HSE12s run on L12 CrPt3 (Pm-3m) finished: DOS near EF (about ±0.2 eV) = 1.021 states/eV per atom, spin polarisation of the electronic states near the Fermi level = 41.38 %, arithmetic mean of the Voigt and Reuss shear moduli = 51.87 GPa, modulus of elasticity (Hill average) = 142.0 GPa, elastic modulus C11 = 185.7 GPa, elastic modulus C12 = 178.4 GPa
MEAM (force field) run on Ca3Mg (Cmcm), [001] axis strained uniaxially by -0.75% finished: cell volume per atom = 37 Å^3/atom
HSE06 run on Mg2Ti3GaO8 (R-3m), at the lattice parameters of Mg2Al3GaO8 finished: DOS near EF (about ±0.4 eV) = 0.219 states/eV per atom
PET-OMat-S (machine-learned potential) run on VO2 (Pbcn) finished: cell volume per atom = 10 Å^3/atom [measured: VO2 (P21/c): volume = 9.84 Å³/atom (diffraction)]
HSE12s+SOC run on Y2Pt2In (P4/mbm), +3% biaxial strain in the (001) plane (remark: doubtful) finished: DOS near EF (about ±0.2 eV) = 0.422 states/eV per atom
TPSS run on MnFePdNi (Pmmm), at 3 GPa finished: net spin moment = 0.0 μB per atom
r2SCAN run on PbCd3SeTe3 (Pmm2) finished: formation energy per atom = -0.5 eV atom⁻¹
MACE-MPA-0 (machine-learned potential) run on LaCeCu2Sn2 (P-6m2) finished: lowest optical phonon frequency at Γ (imaginary shown as negative) = -38.86 1/cm
PBEsol run on Co6Al5Ga3 (Pm), Pm ordering, 50% unlike pairs finished: computed band gap = 0.0 eV
SCAN0 run on In2SiO5 (Pnma) finished: computed band gap = 5.0 eV
PBEsol run on NiGe4 (P3121), biaxially strained by +1% in the (0001) plane finished: cell volume per atom = 17 Å^3/atom
HSE06+D3 run on C5H8NO3PSe (P21/c) (remark: doubtful) finished: hole effective mass mh* harmonically averaged over directions = 5.408 m₀
PET-OMAD-S (machine-learned potential) run on HfZr2Ag3 (I4/mmm) finished: lowest optical phonon frequency at Γ (imaginary shown as negative) = 63.55 1/cm
PBEsol run on Sc5Co4Sb (P4/mmm) finished: cell volume per atom = 16 Å^3/atom
HSE06 run on Na2Te5 (C2/m) finished: average of the 10 shortest interatomic distances from the Na site = 3.688 Å
LDA run on CoFCl (P21/m), spin-parallel state finished: cell volume per atom = 14 Å^3/atom